Simulation summary

We ran PET-OMat-S (machine-learned potential) on Ga3AlP2Sb2 in Amm2 and found that its bulk modulus is 57 GPa.
When M'-YTaO4 in P2/c (biaxial ε_∥ = -2%, (100) plane) is calculated with DFT-PBEsol, the theoretical band gap is 4.0 eV. Measurements on YTaO4 (P2/c) find an optical gap of 5.1 eV (at an unstated temperature, from absorption and luminescence, on a powder).
We ran SevenNet-0 (machine-learned potential) on Ir2ZnSi in P4/mmm and found that its lowest optical phonon at the zone centre (negative if imaginary) is 65.23 cm⁻¹.
When Y2In2Se5S in Cm (uniaxial [001] strain of -4.5%, laterally clamped) is calculated with PET-OMat-S+D3(BJ) (machine-learned potential), the energy relative to the unstrained cell is 13.63 meV/atom and the uniaxial stress, positive in tension is -3.536 GPa.
We ran DFT-r2SCAN on Ga5Al3Sb4As4 in Amm2 (+1.5% uniaxial deformation along [100]) and found that its lowest optical phonon at the zone centre (negative if imaginary) is 53.23 cm⁻¹.
When Ca2PdSe in R-3m is calculated with DFT (LDA), the theoretical smallest direct gap is 0.433 eV.
We ran MS-PBEl on W2NbIr in P42/mmc (lattice parameters set to Ta2NbIr values) and found that its density of states within about 0.2 eV of the Fermi level is 1.210 states/eV per atom.
We ran DFT-HSE06 on CuAl2Se4 in I-42m and found that its density of states within about 0.2 eV of the Fermi level is 0.404 states/eV per atom.